At the PBE level, Gd2RhPd3Sn2 (R3m, No. 160) shows a ρ of 10.25 g/cm3, a decomposition energy (negative if stable) of 36 meV per atom, a cohesive energy Ec of 4.61 eV/atom and a N(EF) of 0.51 per eV per atom.
At the HSE06 level, Hf4TaNb3O18 (P1, No. 1) shows a calculated minimum vertical gap between the valence and conduction bands of 3.87 eV.
According to diffusion Monte Carlo on cohesion (with LDA's fixed nodes, against r2SCAN), Y3ScO6 (R-3) has a cohesive energy correction ΔE_coh from diffusion quantum Monte Carlo of 0.01 eV/atom.
At the PBE level, V2B2As (R-3m) shows a total magnetic moment per atom of 0.00 μB per atom.
At the r2SCAN+U+rVV10 level, AgFeOBr2 (Pca21) shows a volume of 22.6 A^3/atom.
According to r2SCAN, LiBe6H13 (P2_1/c, No. 14) has a ρ of 0.77 g/cm3.
According to r2SCAN, Mn3GaN (Pm-3m, No. 221) has a max. atomic moment of 3.16 μ_B, a spontaneous magnetization of 0.64 T, a modulus of the electron spin polarization P(EF) of 13 % and a ferromagnetic stabilization energy relative to the lowest competing magnetic order of -108 meV per magnetic atom. In experiments on Mn3GaN (Pm-3m), the ordered moment is 2.34 μB (cubic, for Mn, 4.2 K).
At the r2SCAN+rVV10 level, AgHgAsTe3 (Cc) shows a total magnetic moment per atom of 0.00 μB per atom.
At the r2SCAN level, AuMoO2F4 (P-1, No. 2) shows a volume of 14.8 A^3/atom.
According to r2SCAN, ZnGeF6 (R-3, No. 148) has a ρ of 4.44 g/cm3, a decomposition energy (negative if stable) of -102 meV per atom and a cohesive energy Ec of 3.98 eV/atom.
At the r2SCAN level, MoCrBH (P4/mbm, No. 127) shows a compression modulus of 185 GPa.
According to HSE06, Y2HfO5 (C2/c, No. 15) has a calculated minimum vertical gap between the valence and conduction bands of 6.41 eV, a ρ of 6.43 g/cm3 and a decomposition energy (negative if stable) of 61 meV per atom.
At the r2SCAN with independent particles and HSE06's gap, at long wavelengths level, NaCuSe (P6_3/mmc, No. 194) (gap: HSE06, wavelength: 808, thickness: 500) shows an independent-particle refractive index in the long-wavelength limit of 2.59 and a zero-frequency birefringence at the independent-particle level of 0.615.
According to r2SCAN, Pt3O4 (Pm-3n, No. 223) has a formation enthalpy of -0.57 eV/atom. Experimentally, Pt3O4 (cubic) has a formation enthalpy of -163 kJ/mol.
At the r2SCANh level, TlSr2TaO6 (C2/m, No. 12) shows a calculated minimum vertical gap between the valence and conduction bands of 3.87 eV, a ρ of 7.84 g/cm3 and a decomposition energy (negative if stable) of 10 meV per atom.
At the r2SCAN level, NiPt2Al2 (P4/m, No. 83) (remark: the magnetic order is undecided) shows a total magnetic moment per atom of 0.06 μB per atom.
At the r2SCAN level, MgTiRh2 (Fm-3m, No. 225) shows a total magnetic moment per atom of 0.00 μB per atom.
At the r2SCAN+rVV10 level, CsTl3(CO3)Cl2 (Pm, No. 6) shows a total magnetic moment per atom of 0.00 μB per atom.
At the r2SCAN level, Mn4FeIr (Cmmm, No. 65) shows a max. atomic moment of 3.70 μ_B, a spontaneous magnetization of 0.00 T, a modulus of the electron spin polarization P(EF) of 0.0 % and a ferromagnetic stabilization energy relative to the lowest competing magnetic order of -258 meV per magnetic atom.
According to r2SCAN, RbAu3S2 (P-3m1) has a formation enthalpy of -0.53 eV/atom.
According to r2SCANh, olivine LiCoPO4 has a total magnetic moment per atom of 0.00 μB per atom. In experiments on it, the saturation moment per atom is 0.5143 μB (olivine, orthorhombic, along b, pulsed-field magnetization).
At the DD-r2SCANH with spin-orbit coupling level, AgMnO4 (Cmcm) shows a calculated energy band gap of 0.92 eV.
According to r2SCAN, Fe2RhSi (F-43m, No. 216) has a formation enthalpy of -0.41 eV/atom.
At the r2SCAN level, GdPt (Cmcm, No. 63) shows a volume of 22.7 A^3/atom. Experiment gives GdPt (Pnma) a volume of 22.25 Å³/atom (diffraction).
According to r2SCAN, Sr2MnOsO6 (C2/m, No. 12) has a ρ of 7.13 g/cm3, a decomposition energy (negative if stable) of 12 meV per atom, a cohesive energy Ec of 5.52 eV/atom and a N(EF) of 0.10 per eV per atom.
According to PBE, MnCuBe4 (F-43m, No. 216) has a volume of 9.3 A^3/atom.
At the r2SCAN+U level, NiF3 (P2_1/c, No. 14) shows a max. atomic moment of 1.67 μ_B, a spontaneous magnetization of 0.26 T and a ferromagnetic stabilization energy relative to the lowest competing magnetic order of 9.5 meV per magnetic atom.
According to r2SCAN+rVV10, V3Ni5Be8 (I4/mmm, No. 139) has a volume of 9.5 A^3/atom.
At the r2SCAN+U level, Fe2Cr3O8 (P6_3mc, No. 186) shows a volume of 10.4 A^3/atom.
According to PBE, CsAl(SeO3)2 (P6_3mc, No. 186) has a total magnetic moment per atom of 0.00 μB per atom.
At the r2SCAN level, Na2Au (Pnma, No. 62) shows a ρ of 5.09 g/cm3, a decomposition energy (negative if stable) of 52 meV per atom, a cohesive energy Ec of 2.09 eV/atom and a N(EF) of 0.26 per eV per atom.
At the HSE06 level, ZnPdF6 (R-3) shows a formation enthalpy of -1.78 eV/atom.